{"formula": "vanadium digermanide (VGe2)", "sg": "P6222, #180", "xc": "GGA-PBEsol", "formation energy [eV per atom]": -0.27}
{"formula": "AsRh2SiSr", "sg": "I4mm, #107", "case": "neutral H_i defect, 25-atom simulation cell, with respect to the elemental phases", "xc": "GGA-PBEsol", "formation energy [eV]": 0.33}
{"formula": "Cu2MgPdSc4(11-20) slab", "sg": "R-3m, #166", "case": "d_slab = 4.7 Å", "xc": "r2SCAN+D3(BJ)", "remark": "doubtful: it includes the strain energy of another functional's geometry", "surface energy [J/m²]": 1.46}
{"formula": "CoNi4Pd3", "sg": "I4/mmm, #139", "xc": "GGA-PBEsol", "magnetic moment [μB per atom]": 0.71}
{"formula": "HfTaAu", "sg": "P4/nmm", "case": "(100) surface, 10.3 Å film", "xc": "optB86b-vdW", "work function [eV]": 4.10}
{"formula": "InNTi2(11-20) slab", "sg": "R-3m, #166", "case": "d_slab = 9.2 Å", "xc": "PET-OMat-S (machine-learned potential)", "surface energy [J/m²]": 1.71}
{"formula": "GaGe2Bi", "case": "(110) film, about 8 Å thick, with Sn for the outermost Bi", "xc": "GGA-PBEsol", "mean distance to the nearest neighbour [Å]": 2.528, "height between the outermost atoms [Å]": 7.347, "distance from a replaced site to the nearest atom of the rest of the film [Å]": 2.609}
{"formula": "Ga2MgZn6", "sg": "Immm, #71", "case": "neutral Ga_i defect, 27-atom simulation cell, with respect to the elemental phases", "xc": "GGA-PBEsol", "formation energy [eV]": 0.36}
{"formula": "chalcopyrite zinc germanium nitride", "xc": "GGA-PBEsol", "volume [Å³ per atom]": 11.3, "lab value": "ZnGeN2 (Pna21): volume = 11.40 Å³/atom (diffraction)"}
{"formula": "HfZr12Zn3", "sg": "P4/mmm", "case": "neutral Zr vacancy (site 2 of 5), 32-atom cell", "xc": "HSE06", "density of states within about 0.4 eV of the Fermi level [states/eV per atom]": 0.772}
{"formula": "Cu4PtTi", "sg": "F-43m, #216", "case": "Pd_Pt defect, 25% Pd doping", "xc": "MS-B86bl", "density of states within about 0.4 eV of the Fermi level [states/eV per atom]": 0.500}
{"formula": "Hf2ZrCu5", "sg": "I4/mmm", "xc": "SOGGA", "density of states within about 0.4 eV of the Fermi level [states/eV per atom]": 0.592}
{"formula": "ordered In0.5Ga0.5As", "sg": "I-42m, #121", "case": "neutral As_Ga defect (site 1 of 2), 32-atom simulation cell, with respect to the elemental phases", "xc": "PET-MAD-S 1.6 (machine-learned potential)", "formation energy [eV]": 1.95}
{"formula": "InIr2Mg", "sg": "Fm-3m, #225", "case": "neutral Mg_In defect, simulation box of 32 atoms", "xc": "r2SCAN+SOC", "density of states within about 0.4 eV of the Fermi level [states/eV per atom]": 0.435}
{"formula": "AuCuSi2Sr", "sg": "I-4m2, #119", "xc": "PET-OMAD-S (machine-learned potential)", "bulk modulus [GPa]": 91}
{"formula": "cubic BaFeO3", "sg": "Pm-3m", "case": "Cu substituting for Fe, 1 in 7", "xc": "GGA-PBEsol", "substitution energy [eV]": 2.16}